Computed values

formula  symmetry  case  lab value  theory  remark  result
tetragonal Br1 Cs3 I2  I4/mmm, No. 139  -0.75% (001) biaxial strain  -  GGA-PBE  -  calculated band gap Eg 4.02 eV
orthorhombic Fe3 Pt2  Immm, No. 71  -  -  GGA-PBE  -  heat of formation -0.16 eV/atom
K2TlScBr6  Fm-3m  at 2 GPa  -  GGA-PBEsol  -  CBM effective mass 0.94 m0
hexagonal Mo1 Te4 V1  P-6m2, No. 187  +0.75% (0001) biaxial strain  -  rev-vdW-DF2  -  net magnetic moment μ 0.14 μ_B/atom
tetragonal ordered Sn0.5Si0.5O2  I4_1md, No. 109  -  -  GGA-PBE  -  calculated smallest valence-to-conduction band gap at the same k-point 2.173 eV
monoclinic Al1 Cu2 O4 Sc1  C2/m, No. 12  -  -  GGA-PBE  -  V/N 11.7 Å^3/atom
monoclinic Si2 Ta1 Ti1  Pm, No. 6  under an applied pressure of 2.5 GPa  -  GGA-PBE  -  calculated band gap Eg 0.00 eV
diamond cubic Si  -  under an applied pressure of 3 GPa  Si (Fd-3m) at ambient pressure: smallest direct gap 3.4 eV (300 K)  HSE  -  calculated smallest valence-to-conduction band gap at the same k-point 3.389 eV
cubic Cr3 Ga1  Pm-3n, No. 223  -  volume 12.58 Å³/atom (diffraction)  PET-OMat-S (machine-learned potential)  -  V/N 12.1 Å^3/atom
monoclinic B4 Co2 Fe1 Ni1  Pm, No. 6  -  -  PET-OMat-S (machine-learned potential)  -  V/N 7.8 Å^3/atom
tetragonal Al1 O4 V1  I4_1/a, No. 88  -  -  GGA-PBEsol  -  ρ 4.005 g/cm3; average nearest-neighbour interatomic distance 1.754 angstrom; a-axis lattice constant 4.523 angstrom; unit-cell parameter c 11.51 angstrom; average Al-site bond length (8 nearest neighbors) 2.203 angstrom
Hf5AlSiC3  R3m  -  -  GGA-PBEsol  -  heat of formation -0.86 eV/atom
CuAl2B6  R-3m  -  -  GGA-PBE  -  average DOS within approximately ±0.2 eV of the Fermi level 0.163 states/eV per atom
ScInN2  Pmn21  +1.6% uniaxial strain along [001]  -  r2SCAN+D3(BJ)  -  lowest ω_opt(Γ) (< 0 if imaginary) 96.55 cm^-1; average high-frequency dielectric constant 6.346; directionally averaged long-wavelength refractive index 2.519
trigonal C3 Ge2 Si4 Ta1  P3m1, No. 156  -  -  LDA  -  average DOS within approximately ±0.2 eV of the Fermi level 0.305 states/eV per atom
monoclinic Al1 La1 O8 Ta2  P2, No. 3  -  -  r²SCAN  doubtful: it includes the strain energy of another functional's geometry  heat of formation -3.26 eV/atom